DFT results

## HfRuNiSi2 (100) (I-4m2, No. 119), film thickness 5.7 Å
MACE-MPA-0 (machine-learned potential) results
surface energy: 2.04 J/m2

## PtNi3Si5 (P3m1), Pd substituting for Ni (next to 1 Pt and 7 Si), 1 in 12
DFT (r2SCAN) results
lattice constant a: 3.756 Å
lattice constant c: 10.01 Å
mean distance from the doped site to its 8 nearest neighbours: 2.503 Å
change in volume per atom: 1.783 %

## Nb4GaTe6Se2 (Imm2, No. 44), neutral Te on the Se site, 26-atom host supercell, chemical potentials taken from the elemental phases
r2SCAN+SOC results
remark: doubtful: it includes the strain energy of another functional's geometry
formation energy: 0.88 eV

## CoSiGe (F-43m, No. 216)
PBEsol+DMFT results
calculated band gap: 0.00 eV

## MgLaPd2Ge2 (P-3m1), (10-10) surface, 11.2 Å film
r2SCAN+SOC results
density of states within about 0.2 eV of the Fermi level: 0.582 states/eV per atom

## Sb2SeTe2 (P2/m, No. 10)
SG4 results
remark: doubtful: the gap is so narrow that the bands may be crossed or inverted
calculated smallest direct gap: 0.126 eV
measured: Sb2SeTe2 (R-3m): band gap = 0.34 eV (296 K, optical transmission)

## Ti3VC2N2 (010) (C2/m, No. 12), film thickness 7.5 Å
hybrid DFT (HSE06) results
remark: doubtful: it includes the strain energy of another functional's geometry
surface energy: 3.03 J/m2

## Ca2AuZn4Si3 (P-4m2, No. 115), substitutional Zr on the Ca site, substitution level 1/8
DFT (PBEsol) results
density of states within about 0.4 eV of the Fermi level: 0.260 states/eV per atom

## MgPb3S3Se (Cm), (010) surface, 6.1 Å film
HISS results
ionization potential: 5.20 eV

## Pt8Al, (100) film, about 8 Å thick ({110} on the underlying cubic axes), with Ni for the outermost Pt
hybrid DFT (HSE06) results
remark: doubtful
work function: 3.87 eV

## LiLaAg2P2 (10-10) (P-3m1, No. 164), film thickness 3.7 Å
DFT (PBEsol) results
surface energy: 1.31 J/m2

## UNi2Al3 (Cmmm), Sc substituting for U, 1 in 6
SOGGA11 results
remark: doubtful: the cells may be in different spin or electronic states, so their differences needn't come from the stated change
density of states within about 0.4 eV of the Fermi level: 1.024 states/eV per atom
largest spin moment on one atom: 1.620 μB

## BaCa3Pd (Pm-3m, No. 221), substitutional Cd on the Pd site, substitution level 1/8
r2SCAN+rVV10 results
density of states within about 0.4 eV of the Fermi level: 0.869 states/eV per atom

## Zr2N2Te (P-3m1, No. 164), neutral Te on the Zr site, 30-atom supercell
DFT (PBEsol) results
density of states within about 0.4 eV of the Fermi level: 0.125 states/eV per atom

## Pt4In (I4/m, No. 87)
DFT (PBEsol) results
volume: 15.8 Å³/atom

## LaPd4Sn6 (I-42m)
hybrid DFT (HSE06) results
density of states within about 0.4 eV of the Fermi level: 0.406 states/eV per atom

## Pd5In6 (C2/m), neutral Pd vacancy (site 2 of 3), 33-atom cell, Pd-rich
SG4 results
remark: doubtful: it includes the strain energy of another functional's geometry
formation energy: 1.25 eV

## La4RuAu (100) (C2/c, No. 15), film thickness 8.3 Å
vdW-DF2 results
density of states within about 0.2 eV of the Fermi level: 1.313 states/eV per atom

## MnRhSi (Pnma, No. 62), substitutional Ni on the Rh site, doped with 12.5% nickel
hybrid DFT (HSE06) results
density of states within about 0.4 eV of the Fermi level: 0.227 states/eV per atom
spin polarisation near the Fermi level: -15.25 %
net spin moment of the cell: 30.52 μB
largest spin moment on one atom: 3.965 μB

## ordered Mg0.4Cd0.4Hg0.2Te (C2, No. 5)
optB88-vdW results
calculated widest gap near the Fermi level: 0.920 eV
calculated gap between filled and empty levels: 0.920 eV

## Mg4La3Sc (P4/mmm, No. 123), neutral Mg vacancy (9-fold site), 32-atom supercell
DFT (r2SCAN) results
density of states within about 0.4 eV of the Fermi level: 1.079 states/eV per atom

## MgCd3HgSeTe4 (Cm)
hybrid DFT (HSE06) results
elastic Debye temperature: 167.3 K

## palladium ditelluride (PdTe2) (Pnma, No. 62), substitutional Se on the Te site (site 2 of 2), substitution level 1/16
rev-vdW-DF2 results
remark: doubtful: it includes the strain energy of another functional's geometry
substitution energy: 0.13 eV

## Hf2Ni2GaBi (I-42d, No. 122)
PET-OMat-S (machine-learned potential) results
volume: 18.6 Å³/atom